PbSn2GeTe4 (R3m) by r²SCAN+rVV10 → atomic volume 31.1 Å³ per atom
PbS2Sr (I41/amd) by r²SCAN+rVV10 → atomic volume 26.8 Å³ per atom
ThP2O7 (Cmcm) by DFT-r2SCAN → atomic volume 18.1 Å³ per atom
CaLaN3 (I41md) by DFT-r2SCAN → atomic volume 15.1 Å³ per atom
LaO3Tl3 (C2/m) by r²SCAN+rVV10 → atomic volume 22.0 Å³ per atom
Sc5Hf2Ta3Os10 (I4/mmm) by DFT-PBEsol → atomic volume 16.0 Å³ per atom
Ni12ZnSb3 (P4/mmm) by DFT-r2SCAN → atomic volume 12.2 Å³ per atom
In3KSe4Te2Tl2 (I4/mcm) by r²SCAN+rVV10 → atomic volume 29.7 Å³ per atom
BiCa4I5 (C2/m) by r²SCAN+rVV10 → atomic volume 38.4 Å³ per atom
InLa5Ni2Pd2 (P2/m) by DFT-r2SCAN → atomic volume 25.2 Å³ per atom
Na5Ca7Co4N12 (C2) by DFT-r2SCAN → atomic volume 14.9 Å³ per atom
Bi2O10Se3 (C2/c) by DFT-r2SCAN → atomic volume 15.0 Å³ per atom [measured: volume = 14.59 Å³/atom (173 K, diffraction)]
Cu4O4N (P-1) by r²SCAN+U+rVV10 → atomic volume 11.6 Å³ per atom
ordered Mg0.5Hg0.25Cd0.25S (I-42m) by DFT-r2SCAN → atomic volume 24.1 Å³ per atom
Sb2Se2Te (R3m) by r²SCAN+rVV10 → atomic volume 29.1 Å³ per atom [measured: volume = 28.79 Å³/atom (diffraction)]
Al24Ge4O48SnTc (C2) by DFT-r2SCAN → atomic volume 10.1 Å³ per atom
strontium calcium orthosilicate (Pnma) by DFT-r2SCAN → atomic volume 14.9 Å³ per atom [measured: SrCaSiO4 (Pna21): volume = 13.21 Å³/atom (diffraction)]
Li3TaTe4 (P-43m) by r²SCAN+rVV10 → atomic volume 34.6 Å³ per atom
As27B26Ga (I-4m2) by DFT-r2SCAN → atomic volume 14.0 Å³ per atom
Fe3MnN4 (P-4m2) by DFT-r2SCAN → atomic volume 10.9 Å³ per atom
Cs3LiAgCuTeS2 (P21/m) by HSE06+D3 → atomic volume 27.4 Å³ per atom
tantalum monosulfide (P-6m2) by DFT-PBEsol → atomic volume 15.0 Å³ per atom
Mo13As2 (I4/mmm) by DFT-r2SCAN → atomic volume 15.7 Å³ per atom
CsPrS2 (P63/mmc) by HSEsol → atomic volume 30.7 Å³ per atom
Ga3La4 (I-43d) by DFT-r2SCAN → atomic volume 29.6 Å³ per atom
InO8V3 (P1) by r²SCAN+U → atomic volume 12.4 Å³ per atom
ScTe2 (Immm) by r²SCAN+rVV10 → atomic volume 27.0 Å³ per atom
TiSi (Cmcm) by DFT-r2SCAN → atomic volume 14.8 Å³ per atom
Cu27O28PdSr13Y (P1) by B3LYP → atomic volume 15.7 Å³ per atom
GaNi2Si (P-6m2) by DFT-r2SCAN → atomic volume 13.3 Å³ per atom
CoFeN (P4mm) by DFT-r2SCAN → atomic volume 9.8 Å³ per atom
AsBiH4Si4 (R3m) by HSE06+D3 → atomic volume 18.2 Å³ per atom